Calculated properties

* MnGe₄S₅ [I4]: r2SCAN meta-GGA (remark: not the ground state) lowest optical-branch frequency at the BZ center (negative for an imaginary mode) 41.32 cm^-1
* Ga₂In₂PAs₃ [F-43m]: SCAN0 theoretical E_gap 1.7 eV
* scandium sesquiselenide [Immm]: r2SCAN meta-GGA formation enthalpy -1.5 eV/atom
* C₄HClN₂S₂ [P2₁/c]: r²SCAN+D3(BJ) theoretical E_gap 1.8 eV
* bismuthyl iodide, sheet: r2SCAN meta-GGA formation enthalpy -1.1 eV/atom
* RhCo3Ag3Cu [P-4m2], -2.25% biaxial strain in the (110) plane: GGA-PBEsol DOS near EF (about ±0.2 eV) 1.081 states/eV per atom, spin polarization near the Fermi level -69.10 %, largest local spin magnetic moment μ_spin 1.753 μ_B, mean in-plane stress (negative in compression) -6.015 GPa
* AlIn₃P₂Sb₂ [Amm2]: GGA-PBEsol V/N 28 A^3/atom
* Zr2CrAg [P4/mmm], -1% biaxial strain in the (001) plane: PBEsol+DMFT largest local d moment surviving at long times in the paramagnet 0.570 μ_B, max. d-shell μ_inst 2.016 μ_B, m*/m_band 1.252
* lanthanum platinum indium silicide La₂Pt₄InSi₃ [P-4m2]: r2SCAN meta-GGA (remark: doubtful) DOS near EF (about ±0.2 eV) 0.457 states/eV per atom
* C₁₄H₁₆Cl₂N₂O₆ [P-1], (100) plane strained biaxially by -2.4%: r²SCAN+D3(BJ) (remark: doubtful) electron effective mass 6.75 m_0
* Zr2NiGeSi [C2/m]: HSE06 hybrid DFT DOS near EF (about ±0.2 eV) 0.415 states/eV per atom
* lanthanum monosilicate [C2/c]: AM05 hole effective mass (harmonic mean over directions) 2.201 m_0
* NiGaSe2 [Pmm2]: MACE-MPA-0 (machine-learned potential) (remark: doubtful: it relaxed to a cell whose proportions differ from the given one's by over 8%) V/N 21 A^3/atom
* BaPd3Ni2 [P6/mmm]: PET-OMat-S (machine-learned potential) V/N 18 A^3/atom
* Ga₄Se₃S [P6₃mc], ε_[1-100] = +1.2%, uniaxial: rev-vdW-DF2 electron effective mass 0.12 m_0
* Cr₃Pt₄Cu intermetallic [P4/mmm]: PBEsol+SOC (remark: not the ground state; doubtful) magnetic moment per atom 0.2 μB per atom
* barium platinum nickel sulfide Ba₂PtNiS₆ [Fm-3m], external pressure of 3 GPa: WC theoretical E_gap 0.0 eV
* antifluorite dimagnesium germanide [Fm-3m], (111) plane strained biaxially by +2%: MN12-SX theoretical E_gap 0.6 eV; vs measured: unstrained Mg2Ge (antifluorite, Fm-3m): band gap = 0.54 eV (298 K, indirect)
* TiAuAg intermetallic [I4mm]: GGA-PBEsol theoretical E_gap 0.0 eV
* Fe₄CoPd₂Ni intermetallic [I4/mmm]: DFT-LDA DOS near EF (about ±0.2 eV) 0.922 states/eV per atom, spin polarization near the Fermi level -29.04 %, modulus of rigidity (Hill average) 94.94 GPa, modulus of elasticity (Hill average) 247.9 GPa, elastic constant C11 384.1 GPa, elastic constant C12 67.24 GPa
* C5H6N2Se4 [P-1], at 6 GPa: N12-SX theoretical E_gap 0.0 eV
* Hg2Ge2PAs3 [C2], -1% biaxial strain in the (001) plane: r2SCAN meta-GGA length of lattice vector a 8.290 Å, b 11.14 Å, unit-cell edge length c 8.434 Å, mass density 6.839 g cm⁻³, mean nearest-neighbour (NN) spacing 2.441 Å, shortest bond length from As to its first coordination sphere 2.422 Å
* Hg₅Al₂ intermetallic [C2/c]: GGA-PBEsol DOS near EF (about ±0.4 eV) 0.343 states/eV per atom
* lithium metaaluminate [Aem2]: MACE-MPA-0 (machine-learned potential) V/N 11 A^3/atom; vs measured: LiAlO2 (P41212): volume = 10.43 Å³/atom (345 K, diffraction)
* Mn3Co5 [Pmm2]: PET-OMat-S (machine-learned potential) V/N 10 A^3/atom
* manganese copper sulfide MnCuS₂ [R-3m]: GGA-PBEsol DOS near EF (about ±0.2 eV) 0.347 states/eV per atom, average band velocity magnitude at EF 2.589 10⁵ m/s, spin polarization near the Fermi level -54.65 %, largest local spin magnetic moment μ_spin 1.986 μ_B, local orbital moment on the most magnetic species 0.013 μ_B
* barium magnesium arsenide Ba₂MgAs₂ [Cmc2₁]: PET-OMat-S (machine-learned potential) (remark: without LO-TO splitting) top zone-centre optical mode 238 cm^-1
* ZrCu₂Ni₂In intermetallic [P-4m2]: r2SCAN meta-GGA (remark: doubtful: the average over energy may be far from the value at the Fermi level itself, and can even change the other way) DOS near EF (about ±0.4 eV) 0.611 states/eV per atom
* N [C2/m]: rev-vdW-DF2 electron effective mass 2.02 m_0
* titanium zirconium molybdenum selenide Ti₂ZrMoSe₈ [C2/m], (100) plane strained biaxially by +1.5%: HISS theoretical E_gap 0.0 eV
* zinc telluride [P6₄22], (11-20) plane strained biaxially by -3.6%: r2SCAN meta-GGA hole effective mass (harmonic mean over directions) 0.184 m_0, total energy per atom referenced to zero strain 24.32 meV per atom, mean in-plane stress (negative in compression) -4.208 GPa; vs measured: unstrained ZnTe (zinc blende, F-43m): hole mass = 0.6 m_e (single value)
* potassium vanadium selenide KVSe₂ [P6₃/mmc]: MACE-MPA-0 (machine-learned potential) elastic constant C44 24.54 GPa, Poisson's ratio (Voigt–Reuss–Hill average) 0.247, longitudinal sound velocity vl (polycrystalline) 4.177 km/s, shear sound speed (polycrystalline) 2.423 km/s, Debye temperature (elastic) 280.4 K